Calculations on MgSbTe2Cl [C2/m] with mBEEF yield a V/N of 31.6 A^3/atom.

Calculations on fluorite-type strontium chloride with PET-OMAD-S+D3(BJ) (machine-learned potential) yield a V/N of 26.5 A^3/atom. In experiments on SrCl2 (Fm-3m), the volume is 28.30 Å³/atom (diffraction).